First-principles data

We ran DFT-PBEsol on MgAg2GeSSe3 in Cm (remark: doubtful: the gap is so narrow that the bands may be inverted) and found that its hole mass (harmonic mean over directions) is 0.139 m_e. When RhSn2 in Fm-3m (ε_biax = +1% in the (001) plane) is calculated with DFT-PBEsol, the volume is 21 Å³/atom. In the lab, unstrained RhSn2 (I4/mcm) shows a volume of 19.37 Å³/atom (diffraction). When MgPSe in Pmn21 is calculated with DFT (LDA), the density of states within about 0.2 eV of the Fermi level is 0.357 states/eV per atom. When Pd2Ni in I4/mmm (+1% [001] uniaxial strain) is calculated with DFT-r2SCAN, the density of states within about 0.2 eV of the Fermi level is 0.902 states/eV per atom, the mean Fermi velocity is 4.026 10⁵ m/s, the spin polarisation near the Fermi level is -72.12 %, the largest spin moment on one atom is 1.066 μB, the energy relative to the unstrained cell is 0.544 meV/atom and the uniaxial stress, positive in tension is 1.055 GPa.